FeB-type TiSi [Pnma, orthorhombic] ([010] axis strained uniaxially by -3.6%) was studied in r2SCAN, where its average volume per atom equals 14.5 Å³ per atom. orthorhombic PdCu3 [Pmmm, orthorhombic] (lattice fixed to that of PdNi3) was studied in PBEsol, where its average DOS within approximately ±0.2 eV of the Fermi level equals 0.323 states/eV per atom and its mean Fermi velocity ⟨v_F⟩ equals 7.723 10⁵ m/s. hexagonal PtPd3 [P-6m2, hexagonal] (pressure: 2 GPa) was studied in optB88-vdW (remark: doubtful), where its electronic DOS g(E_F) equals 2.133 states/eV per atom. CuAu-ordered GaInP2 was studied in GFN1-xTB (tight binding) (remark: without LO-TO splitting), where its highest Γ-point phonon frequency equals 334 cm-1. Measurements on GaInP2 (alloy, F-43m) find a highest zone-centre phonon of 372 cm⁻¹ (infrared transmission).